First-principles data

Crystal & Symmetry & System & Method & Remark & Theoretical E$_{gap}$ [eV] & expt. \\
\hline
palladosilicide (Pd$_2$Si) & - & - & AM05 & - & 0.00 & band gap 0 eV (a metal, no gap) \\
Cs$_4$Au$_2$PBi & Amm2 & - & hybrid DFT (HSE06) & - & 1.51 & - \\
InPbSb & P6$_3$mc & (0001) in-plane biaxial strain of -3% & hybrid DFT (HSE06) & - & 0.00 & - \\
La4InGa3O12 & P-1 & - & hybrid DFT (HSE06) & - & 5.11 & - \\
IrPt$_5$ & C2/m & - & HSE12 & - & 0.00 & - \\
Cs2CuAuC4 & P4/mmm & - & DSH & - & 4.14 & - \\
Tl4Se5Te & I4/m & - & hybrid DFT (HSE06) & - & 0.00 & - \\
CoAg$_7$ & Fm$\bar{3}$m & constrained to the CoPd$_7$ lattice & hybrid DFT (HSE06) & - & 0.00 & - \\
Ti$_2$VIr$_2$CoAl$_2$ & I$\bar{4}$ & - & DFT (PBEsol) & - & 0.00 & - \\
ScPt6Ag & P4/mmm & -0.8% biaxial strain in the (001) plane & r2SCAN+SOC & - & 0.00 & - \\
Ag$_2$CuAsTe$_4$ & I$\bar{4}$ & - & DFT (r2SCAN) & - & 0.00 & - \\
HfZrSi$_4$C$_6$ & Cm & - & M06-SX & - & 1.31 & - \\
Pt$_5$Pd$_3$ & R$\bar{3}$m & - & hybrid DFT (HSE06) & - & 0.00 & - \\
C2H12F6N6Ti & C2/m & - & HSE06+D3(BJ) & - & 4.62 & - \\
CaMg$_5$Se$_6$ & C2/m & - & DFT (r2SCAN) & - & 2.81 & - \\
MnReIr8 & P4/m & spins parallel & AM05 & - & 0.00 & - \\
Sr$_2$BiNbO$_6$ & C2/m & - & DD-RSH-CAM & - & 3.55 & - \\
anatase TiO$_2$ & - & applied [001]–[100] shear of +2.25% & BLYP & - & 2.06 & unstrained TiO2 (anatase, I41/amd): band gap 3.2 eV \\
CdZnGeSe4 & I-4 & -4.5% biaxial strain in the (001) plane & PBEsol+D3 & - & 0.78 & - \\
PdNi$_2$ & C2/m & - & OFR2 & - & 0.00 & - \\
cinnabar (HgS) & - & applied [1$\bar{1}$00]–[11$\bar{2}$0] shear of +1.5% & HSE06+D3 & - & 2.56 & unstrained HgS (red HgS, P3121): band gap 2.1 eV \\
Sr$_4$Ga$_2$Ge$_2$BiAs & Pm & - & mBEEF & - & 0.00 & - \\
Ti$_3$IrNi$_3$Si$_5$ & R3m & constrained to the V$_3$IrNi$_3$Si$_5$ lattice & DFT (PBEsol) & - & 0.00 & - \\
ZnSnSSe & P63mc & +1% biaxial strain in the (0001) plane, other dimensions held & hybrid DFT (HSE06) & - & 1.33 & - \\
CaTiF$_6$ & Fm$\bar{3}$m & - & r2SCANh & - & 6.55 & - \\
MgTe & R$\bar{3}$m & - & DFT (LDA) & - & 1.86 & MgTe (phase not stated): band gap 3.49 eV \\
Ti4GaSn & P-6m2 & +0.5% biaxial strain in the (0001) plane & MS-PBEl & - & 0.00 & - \\
GaAl$_4$N$_5$ & I$\bar{4}$ & +3% strain along the [110] axis, no transverse cell relaxation & MGGAC & - & 4.08 & - \\
Co$_2$Ag$_2$Ru$_3$ & Cm & - & HSEsol & doubtful: it relaxed to a cell whose proportions differ from the given one's by over 8% & 0.00 & - \\
RbKCu$_2$C$_4$ & P$\bar{4}$m2 & under an applied pressure of 4 GPa & rSCAN & - & 1.38 & - \\
TaW$_2$Al & Fm$\bar{3}$m & constrained to the TaW$_2$Cu lattice & hybrid DFT (HSE06) & - & 0.00 & - \\
AgZnAsO$_4$ & I$\bar{4}$ & - & hybrid DFT (HSE06) & - & 2.81 & - \\